1. CdNiO2 [P3m1], on the lattice of CdZnO2: LDA mean Fermi velocity 1.672 10⁵ m/s, largest spin moment on one atom 1.432 μB
2. ordered ZnSi$_{0.5}$Ge$_{0.5}$P$_2$ [No. 7], +2.4% biaxial strain parallel to (010): r²SCAN theoretical smallest direct gap 1.381 eV
3. hexagonal-diamond Ge [P63/mmc], +3.6% biaxial strain in the (10-10) plane, other dimensions held: GGA-PBE (remark: without LO-TO splitting) top optical phonon 259 cm⁻¹ [experiment: unstrained Ge (4-layer polytype, P63/mmc): highest zone-centre phonon = 299 cm⁻¹ (powder, Raman)]
4. GaSe, sheet: GGA-PBE theoretical smallest direct gap 2.250 eV
5. Pb3Si4C5Ge2 [Cm]: r²SCAN density of states within about 0.4 eV of the Fermi level 0.243 states/eV per atom
6. Sn$_2$Cu$_2$AuAg$_3$ [No. 38]: GGA-PBEsol lattice constant a 4.597 Å, lattice constant b 5.918 Å, lattice constant c 9.947 Å, density 10.86 g/cm³, mean distance to the nearest neighbour 2.770 Å, shortest distance from Ag to its first shell of neighbours 2.776 Å
7. Bi$_4$In$_3$Ag$_5$ [No. 25]: GGA-PBEsol volume 24 Å³ per atom
8. Ga2SeS, sheet: WC (remark: doubtful) electron affinity 4.0 eV
9. ordered Zr$_{0.25}$Ti$_{0.75}$O$_2$ [No. 10], +3% biaxial strain parallel to (100): GGA-PBE volume 12 Å³ per atom
10. TiHfN [No. 31], -1.2% biaxial strain parallel to (010): PET-OMAD-S (machine-learned potential) energy relative to the unstrained cell 3.364 meV/atom, mean in-plane stress, positive in tension -3.176 GPa
11. γ-SnF$_2$ [No. 92], uniaxial strain ε = +3% along [001]: GGA-PBEsol volume 18 Å³ per atom [experiment: unstrained SnF2 (P212121): volume = 18.11 Å³/atom (diffraction)]
12. w-AlN, -0.5% biaxial strain parallel to (0001): GGA-PBEsol lattice constant a 3.098 Å, lattice constant c 4.998 Å, density 3.276 g/cm³, mean distance to the nearest neighbour 1.886 Å, shortest distance from Al to its first shell of neighbours 1.886 Å, longest distance from Al to its first shell of neighbours 1.902 Å [experiment: unstrained AlN (P63mc): a = 3.111, c = 4.98 Å, density = 3.255 g/cm³]
13. HgZnSeTe [P3m1], on the lattice of CdZnSeTe: GGA-PBE (remark: without LO-TO splitting) top optical phonon 198 cm⁻¹
14. cubic perovskite LaScO$_3$, constrained to the ScInO$_3$ lattice: GGA-PBEsol shear modulus (Hill average) 99.72 GPa, Young's modulus (Hill average) 252.9 GPa, elastic constant C11 375.9 GPa, elastic constant C12 84.38 GPa, elastic constant C44 77.02 GPa
15. In$_6$P$_3$As$_2$Sb [No. 156], -1.5% biaxial strain parallel to (0001): GGA-PBEsol volume 27 Å³ per atom
16. FeBi$_2$ScO$_6$ [No. 146], +2% biaxial strain parallel to (0001): SevenNet-l3i5 (machine-learned potential) volume 14 Å³ per atom
17. ordered ZnGa$_{0.5}$Al$_{1.5}$O$_4$ [No. 8]: HSE06@PBE theoretical band gap 4.3 eV
18. InSc$_3$YN$_5$ [No. 8], +3.6% strain along [010], no Poisson relaxation: r²SCAN hole mass (harmonic mean over directions) 0.584 m_e
19. RbN2 [I4/mmm]: PET-OMat-S (machine-learned potential) lowest optical phonon at the zone centre (negative if imaginary) 139.2 cm⁻¹
20. ordered HfS$_{0.5}$SeTe$_{0.5}$ [No. 156], P = 2 GPa: rev-vdW-DF2 volume 24 Å³ per atom
21. ordered AlAs$_{0.75}$Sb$_{0.25}$ [No. 160]: HSEsol theoretical smallest direct gap 1.497 eV
22. wurtzite GaAs [P63mc], -1.2% biaxial strain in the (0001) plane: Tersoff (force field) volume 22 Å³ per atom [experiment: unstrained GaAs (F-43m): volume = 22.59 Å³/atom (diffraction)]
23. Ga4SeS3 [P3m1]: HSE06@PBE theoretical band gap 2.1 eV
24. ordered Ba$_{0.75}$Sr$_{0.25}$O [No. 221]: HSE theoretical band gap 3.5 eV
25. LuLaO$_3$ [No. 156]: revTPSS theoretical band gap 4.2 eV [experiment: LuLaO3 (perovskite, Pnma): optical gap = 5.6 eV]
26. eskolaite (Cr$_2$O$_3$), +1% biaxial strain parallel to (0001): PBEsol+U net moment 0.0 μB per atom
27. CuCoGe$_2$ [No. 58]: PET-OMat-S (machine-learned potential) energy of formation 0.0 eV per atom
28. Sn5Cu3O8 [P4mm]: rVV10 density of states within about 0.4 eV of the Fermi level 0.350 states/eV per atom
29. W$_2$TaAg [No. 35]: GGA-PBE density of states within about 0.2 eV of the Fermi level 0.602 states/eV per atom, mean Fermi velocity 4.764 10⁵ m/s
30. alpha-SnO [P4/nmm]: rev-vdW-DF2 volume 18 Å³ per atom [experiment: volume = 17.46 Å³/atom (diffraction)]
31. Ru$_2$TaTi [No. 123], uniaxial strain ε = +1% along [001]: GGA-PBEsol density of states within about 0.2 eV of the Fermi level 0.784 states/eV per atom, mean Fermi velocity 3.319 10⁵ m/s, energy relative to the unstrained cell 0.448 meV/atom, uniaxial stress, positive in tension 1.534 GPa
32. CuZr [No. 221], -0.75% biaxial strain parallel to (001): CHGNet 0.3.0 (machine-learned potential) energy relative to the unstrained cell 0.369 meV/atom, mean in-plane stress, positive in tension -0.419 GPa